Calculated properties

rSCAN run on CoPt2Cu in P4/mmm, #123 finished: average DOS within approximately ±0.2 eV of the Fermi level = 0.678 states/eV per atom, average v_F = 4.759 10⁵ m/s, spin polarisation near the Fermi level = -50.12 %, largest local spin magnetic moment μ_spin = 2.170 μB
HISS+SOC run on Ru2CoNiAl4 in P4mm, #99 finished: calculated bandgap = 0.00 eV
DFT-PBEsol run on Al3B5Sb5As3 in P3m1 finished: volume per atom = 19.7 Å^3/atom
DFT (LDA) run on Cs2KTiF6 in Fm-3m, #225 finished: spin polarisation near the Fermi level = 100 %, largest local spin magnetic moment μ_spin = 0.700 μB
MS-PBEl run on LaPt4CuGa2 in C2/m, +1.5% biaxial strain in the (001) plane finished: calculated bandgap = 0.00 eV
DFT (r2SCAN) run on SrLa2Cu3Ag3 in P-62m, #189 finished: average DOS within approximately ±0.2 eV of the Fermi level = 0.622 states/eV per atom
DFT (r2SCAN) run on Ge3Si2C in Cm, #8, +1% biaxial strain in the (001) plane finished: volume per atom = 17.8 Å^3/atom
r2SCAN+rVV10 run on Ga3N2Sb in R32, #155 finished: ρ_calc = 4.378 g/cm^3, average nearest-neighbor distance = 1.971 Å, a = 5.565 Å, c-axis length = 30.46 Å, Sb-site bond length averaged over the 3 nearest neighbours = 2.604 Å
PBEsol+DMFT run on FeAlSn in I4mm, +0.75% biaxial strain in the (001) plane finished: highest long-lived on-site d-electron moment in the paramagnetic (PM) phase = 0.888 μB, max. instantaneous d moment = 1.837 μB, quasiparticle mass enhancement = 2.908
DFT (LDA) run on WTi2S6 in P-31m, #162 finished: average DOS within approximately ±0.2 eV of the Fermi level = 0.888 states/eV per atom, largest local spin magnetic moment μ_spin = 0.000 μB
DFT-PBEsol run on Ag3AuSe2 in R32 finished: volume per atom = 21.3 Å^3/atom [experimental value: Ag3AuSe2 (I4132): volume 20.52 Å³/atom (diffraction)]
PET-OMAD-S+D3(BJ) (machine-learned potential) run on monoclinic CBr4 in C2/c, #15, at 8 GPa finished: volume per atom = 20.1 Å^3/atom [experimental value: CBr4 (C2/c) at ambient pressure: volume 31.88 Å³/atom (diffraction)]
MACE-MPA-0 (machine-learned potential) run on Sr3Ga3Ge2TaO14 in P321, #150 finished: Hill-averaged shear modulus G_H = 40.32 GPa, Hill-averaged Young's modulus = 104.5 GPa, C11 = 125.8 GPa, C12 = 57.51 GPa, C13 = 59.84 GPa, C33 = 171.9 GPa
DFT (r2SCAN) run on Mn3B2 in P4/mbm, at 6 GPa finished: calculated bandgap = 0.00 eV
hybrid DFT (HSE06) run on NiAlCl6 in C2/m, #12, +3% biaxial strain in the (100) plane finished: calculated bandgap = 0.89 eV
hybrid DFT (HSE06) run on SrSn2Se3 in Immm, #71, +2.4% uniaxial strain along [010] finished: a = 4.318 Å, b lattice parameter = 6.248 Å, c-axis length = 12.99 Å, ρ_calc = 5.327 g/cm^3, average nearest-neighbor distance = 3.039 Å, distance from selenium to the closest atom in its first coordination shell = 3.021 Å
r2SCAN-L run on TiCo in P4/mmm, #123, on the lattice of TiIr finished: total magnetic moment per atom = 0.45 μB per atom
PET-OMAD-S (machine-learned potential) run on Pb2Sn2STe3 in Pmmm, #47 finished: frequency of the lowest Γ-point optical mode (negative values denote imaginary frequencies) = -81.90 1/cm
r2SCAN+D3(BJ) run on PtSSe in P3m1, #156 finished: a = 3.636 Å, c-axis length = 20.76 Å, ρ_calc = 8.554 g/cm^3, average nearest-neighbor distance = 2.445 Å, distance from sulfur to the closest atom in its first coordination shell = 2.407 Å, longest center-to-vertex distance in the S coordination polyhedron = 2.418 Å
r2SCAN+rVV10 run on Zr2Pt2Se5Te3 in Pm, #6, +1.6% uniaxial strain along [100] finished: longest center-to-vertex distance in the Se coordination polyhedron = 2.831 Å, avg. transverse strain ε_T = -0.372 %
DFT (r2SCAN) run on Rb3NaAg2Bi2 in Pm, #6 finished: B_0 = 16 GPa
DFT (r2SCAN) run on Rb2HgF6 in Fm-3m, #225, on the lattice of Cs2HgF6 finished: calculated bandgap = 0.00 eV
DFT-PBEsol run on FeNiMn2O6 in R3, #146, on the lattice of FeNiTi2O6 (remark: doubtful: the run may have ended in a false, metastable or unconverged electronic or spin state) finished: average DOS within approximately ±0.2 eV of the Fermi level = 0.967 states/eV per atom, spin polarisation near the Fermi level = -22.28 %, largest local spin magnetic moment μ_spin = 3.735 μB
WC run on cubic perovskite SrFeO3 finished: average DOS within approximately ±0.2 eV of the Fermi level = 0.214 states/eV per atom, spin polarisation near the Fermi level = -23.95 %, largest local spin magnetic moment μ_spin = 2.895 μB [experimental value: ordered moment 2.7 μB (cubic perovskite, for Fe, 77 K, stoichiometric, helical order)]